Simulation summary

Si2GeO6 (C222), at 7.5 GPa by PET-OMAD-S+D3(BJ) (machine-learned potential) → volume 13.6 Å³ per atom
ZrSi5C3Ge3 (Pm), at 16 GPa by PET-OMAD-S (machine-learned potential) → volume 13.2 Å³ per atom
PtCo₃GeSi₃ (R3), under 7.5 GPa by r2SCAN → density of states within about 0.2 eV of the Fermi level 0.410 states/eV per atom
cubic perovskite BaRuO₃, under 4 GPa by MACE-MPA-0 (machine-learned potential) → longitudinal speed of sound in a polycrystal 6.099 km/s, transverse speed of sound in a polycrystal 3.035 km/s, elastic Debye temperature 430.1 K
CuBiH₄ (Cmmm), under 1 GPa by PBE+D3(BJ) → volume 10.8 Å³ per atom
Pb3STe2 (I4/mmm) by PBEsol → lattice constant a 4.452 Å, lattice constant c 18.75 Å, density 8.121 g/cm³, mean distance to the nearest neighbour 3.036 Å
Li₂CaSi (Pm-3m) by PBE → volume 20.2 Å³ per atom
KCuH₂O₂ (C2) by PBE+D3(BJ) → mean electron effective mass 0.87 electron masses
cubic elpasolite K₂NaCrF₆ by PBE → net magnetic moment 0.30 μB per atom
LaSc2S4I (P4/mmm) by PBE → bulk modulus 52 GPa
Pb₃Si₃N₈ (R3), lattice fixed to that of Ge₃Si₃N₈ by HSE06@PBE → calculated band gap 2.18 eV
HfSiC₂ (R3m) by RPBE (remark: doubtful: it includes the strain energy of another functional's geometry) → formation energy -0.05 eV per atom
Cu3SbTe4 (Pm-3m) by PET-OMat-S (machine-learned potential) → formation energy 0.19 eV per atom
HfCo₅NiGe₆ (Cmm2), +0.75% [100] uniaxial strain by SevenNet-l3i5 (machine-learned potential) → volume 13.3 Å³ per atom
Sr₂RuSnO₆ (P4/mmm) by MACE-MPA-0 (machine-learned potential) → volume 13.3 Å³ per atom
FeB-type HfSi (Pnma) by optB88-vdW → calculated band gap 0.00 eV
W₃MoS₂Se₆ (P3m1), uniaxial strain ∥ [1-100]: -3%, transverse dimensions constant by PBE+D3(BJ) → mean distance to the nearest neighbour 2.471 Å, shortest distance from W to its first shell of neighbours 2.396 Å, longest distance from W to its first shell of neighbours 2.535 Å
NbTaN₂ (P-3m1) by PBEsol → volume 10.7 Å³ per atom
zinc-blende CdSe (F-43m), +1.5% biaxial strain in the (111) plane by PBEsol (remark: without LO-TO splitting) → highest zone-center phonon frequency 164 cm⁻¹ [lab value: unstrained CdSe (zincblende, F-43m): zone-centre TO phonon 169 cm⁻¹ (300 K)]
NiWO₄ (P2/c), +1.5% [001] uniaxial strain by PBEsol → volume 10.4 Å³ per atom [lab value: unstrained NiWO4 (P2/c): volume 10.65 Å³/atom (diffraction)]
YSc₂InN₄ (I4/mmm), [110], [001] shear strain component = +6.75% by PBEsol → energy relative to the unstrained cell 22.28 meV/atom, shear stress 8.525 GPa
SbBr₃ (C2/m), -2.4% [100] uniaxial strain by PET-MAD-S 1.6+D3(BJ) (machine-learned potential) (remark: without LO-TO splitting) → highest zone-center phonon frequency 198 cm⁻¹
AlB₅P₆ (Cm) by PBE+D3(BJ) → mean electron effective mass 0.32 electron masses
ZrTi3O8 (Cm), -3% biaxial strain in the (010) plane by PBEsol → mean electron effective mass 0.61 electron masses